Calculated properties

compound; symmetry; system; method; remark; volume [Å³/atom]; expt.
PbCa3F8; Pm-3m; -; r2SCAN; -; 14; -
Cs2SiP2; Ibam; -; r2SCAN; -; 33; volume = 32.66 Å³/atom (diffraction)
GaMnInF6; P312; -3% biaxial strain in the (0001) plane; r2SCAN; -; 16; -
ordered Si0.25Ge0.75O2; C2/m; -; PBEsol; -; 9; -
infinite-layer NiLaO2; -; -2% biaxial strain in the (100) plane; r2SCAN; doubtful; 13; -
In2NaI3; Immm; -1.5% biaxial strain in the (010) plane; LDA; -; 34; -
Cu2V3; I4/mmm; at 6 GPa; PET-MAD-S 1.6 (machine-learned potential); -; 12; -
BiHfTi2; P4/mmm; -; PET-OMat-S (machine-learned potential); -; 20; -
Ba3CaSe4; P4/mmm; -3% uniaxial strain along [110]; r2SCAN; -; 34; -
S; Cmme; at 2 GPa; LDA; -; 20; S (Fddd) at ambient pressure: volume = 25.32 Å³/atom (diffraction)
ScCs2Cl5; P4/mmm; -; r2SCAN; -; 36; -
IrBaH6; R-3m; -; PBEsol; -; 11; -
CsCl-type KH; -; +2.4% biaxial strain in the (001) plane; optPBE-vdW; -; 21; unstrained KH (Fm-3m): volume = 23.15 Å³/atom (diffraction)
ordered Cd0.8Hg0.2S; I-4m2; -; PBEsol; -; 25; -
Mg2BaAsSb; P3m1; -; PBEsol; -; 29; -
Sn6SiO8; F-43m; -; HSE06; -; 19; Sn6SiO8 (P63mc): volume = 18.77 Å³/atom (diffraction)
delafossite InCuO2; R-3m; -0.75% uniaxial strain along [11-20]; PBEsol; -; 14; unstrained InCuO2 (R-3m): volume = 13.60 Å³/atom (diffraction)
Ti2V3Ni; R-3m; -; PET-OMat-S (machine-learned potential); -; 14; -
NiRu2; C2/c; -; PET-OMat-S (machine-learned potential); -; 13; -
RuCaO4; I41/a; +0.5% biaxial strain in the (001) plane; r2SCAN; -; 13; -
YPt4CuGa2; P4/mmm; -; r2SCAN; -; 16; -
ScS; P-6m2; -; r2SCAN; -; 18; ScS (Fm-3m): volume = 17.23 Å³/atom (diffraction)
FePdOTe; P4/nmm; -0.5% uniaxial strain along [110]; PBEsol; -; 15; -
AlInCuLiTe4; I-4; -; PBEsol; -; 29; -